First-principles data

| crystal | space group | system | theory | remark | result | measured |
|---|---|---|---|---|---|---|
| Mg3B5C | Amm2 | +1.2% biaxial strain in the (010) plane | DFT (PBE) | - | longest B–neighbour distance in the first coordination sphere 1.799 angstrom; (010) out-of-plane strain -0.285 % | - |
| Mg3Cd2O5 | I4/mmm | -1.2% biaxial strain in the (100) plane | PET-OMAD-S (machine-learned potential) | - | E_strained − E_unstrained 2.897 meV per atom; mean in-plane stress (negative in compression) -3.506 GPa | - |
| Pr2O3 (praseodymium(III) oxide) | P-3m1 | +3% uniaxial strain along [1-100], other dimensions held | DFT (PBEsol) | - | electronic DOS in a window of about ±0.2 eV centered on the Fermi energy 2.211 states/eV per atom; spin polarization ratio near the Fermi energy 100 %; maximum spin magnetic moment on a single atom 1.867 Bohr magnetons; E_strained − E_unstrained 8.056 meV per atom; applied uniaxial stress (σ > 0 for tension) 6.262 GPa | - |
| ZrWO5 | Pmc2_1 | - | rev-vdW-DF2 | - | volumetric mass density 5.107 g/cc; average distance from each atom to its closest neighbor 1.867 angstrom; a-axis length 3.545 angstrom; lattice parameter b 11.71 angstrom; lattice constant c 5.561 angstrom; mean bond length between the Zr site and its 4 nearest neighbours 1.987 angstrom | - |
| CsAu (cesium auride) | Pm-3m | - | optB88-vdW | - | volume per atom 37.6 Å^3/atom | volume 38.71 Å³/atom (diffraction) |
| rhombohedral SbI3 | R-3 | - | PET-OMAD-S+D3(BJ) (machine-learned potential) | - | volume per atom 36.2 Å^3/atom | volume 42.20 Å³/atom (diffraction) |
| Sb2WO6 | Aea2 | -3% biaxial strain in the (001) plane | DFT-LDA | doubtful | E_strained − E_unstrained 16.99 meV per atom | - |
| In2GaAlSe6 | R3 | - | RPBE | - | volume per atom 25.3 Å^3/atom | - |
| Cu7Zn | P2/m | -1% uniaxial strain along [100] | DFT (PBEsol) | - | electronic DOS in a window of about ±0.2 eV centered on the Fermi energy 0.322 states/eV per atom; applied uniaxial stress (σ > 0 for tension) -1.646 GPa | - |
| YAg | Pm-3m | - | r2SCAN meta-GGA | - | B0 72 GPa | bulk modulus 70.1 GPa (single crystal, from measured single-crystal elastic constants) |
| hcp hafnium | - | - | DFT (PBE) | - | electronic DOS in a window of about ±0.2 eV centered on the Fermi energy 0.803 states/eV per atom; mean Fermi speed 3.900 10⁵ m/s | - |
| WMoC2 | Pmm2 | -0.8% uniaxial strain along [010] | r2SCAN meta-GGA | - | a-axis length 2.834 angstrom; lattice parameter b 2.893 angstrom; lattice constant c 5.062 angstrom; volumetric mass density 12.15 g/cc; average distance from each atom to its closest neighbor 2.194 angstrom; shortest W–X distance (X in the first shell) 2.193 angstrom | - |
| MgGeN2 (magnesium germanium nitride) | P3m1 | on the lattice of MgSiN2 | DFT (PBE) | - | average distance from each atom to its closest neighbor 1.842 angstrom; avg. 1NN shell distance (Ge site) 1.742 angstrom | - |
| Ge3Si2 | R3m | +1.5% biaxial strain in the (100) plane | DFT (PBEsol) | - | E_strained − E_unstrained 5.386 meV per atom; mean in-plane stress (negative in compression) 2.612 GPa | - |
| MnFeNi2 | I-4m2 | - | MEAM (force field) | - | volume per atom 11.6 Å^3/atom | - |
| IrCoAgAl | F-43m | - | DFT (PBE) | - | ΔHf 0.01 eV atom⁻¹ | - |